formula	space group	system	measured	method	remark	V/N [Å^3/atom]
Ag2CdSiSe4	I-42m	+0.5% axial strain in the [001] direction	-	PBEsol	-	25
Mg2SiO4 (magnesium orthosilicate)	Cmc2_1	at 10 gigapascals	Mg2SiO4 (Pnma) at ambient pressure: volume 10.31 Å³/atom (77 K, diffraction)	PBE0	-	8
CaZnBr2	R-3m	-	-	MS-PBEl	doubtful: it relaxed to a cell whose proportions differ from the given one's by over 8%	51
Zn4S2SeTe	Pm	-0.8% axial strain in the [100] direction	-	PBEsol	-	22
In2Ga2AsSb3	Cm	at 3 gigapascals	-	HSE06	-	29
InN	F-43m	-	InN (P63mc): volume 15.39 Å³/atom (diffraction)	HSE12s	-	15
Pb3SrO4	Pm-3m	-	-	r2SCAN+rVV10	-	17
Mg2Zr2Zn	I4/mmm	-	-	rMS-RPBEl	-	21
BaCa3O4	P4/mmm	-	-	HSE06	-	16
BaSrScSbO6	F-43m	-	-	vdW-DF3-opt1	-	13
ZrS2 (zirconium disulfide)	P6_3mc	-	-	rVV10	-	23
TiW	Amm2	-	-	EAM (force field)	-	17
Hf4AlPb	I422	-	-	optB88-vdW	-	22
Hg2IrCu3	R-3m	-	-	HSE06	-	15
MgZr3O	Pm-3m	-	-	vdW-DF-cx	-	18
spinel nickel germanate	-	(001)-plane biaxial strain: -1%	-	PBEsol	-	10
Na2HgSiS4	I-42m	-3% axial strain in the [110] direction	-	HISS	-	24
TiNb4AlC2	P-6m2	-	-	r²SCAN	-	15
Cs2Ag2TiTe4	C222	-	-	r²SCAN	-	37
Cs2KMoF6	Fm-3m	-	-	BEEF-vdW	-	21
Pd3Au	Pmm2	-	-	EAM (force field)	-	15
Ta4NiCo	I422	-	-	r²SCAN	-	15
delta-Al3Ni2	P-3m1	-1% uniaxial strain along [11-20]	-	mBEEF	-	13
TeSe3O12	P2	-	-	r²SCAN	-	11
Cu2CdSnSSe3	Cm	+3% axial strain in the [010] direction	-	HISS	-	24
Sr2PtAl	R3m	-2% axial strain in the [11-20] direction	-	r²SCAN	-	34
Ga5Al2P3Sb4	R3m	-	-	r2SCAN+SOC	-	25
ErScO2	R-3m	-	-	r²SCAN	-	17
famatinite (Cu3SbS4)	-	-	volume 19.55 Å³/atom (diffraction)	PET-OMAD-S (machine-learned potential)	-	19
CaYIrRh3	R3m	-	-	HSEsol	-	17
SnCdSeTe	P4mm	-	-	PBEsol	-	27
HfZr2TiN2	Pm	-	-	HSE06	-	15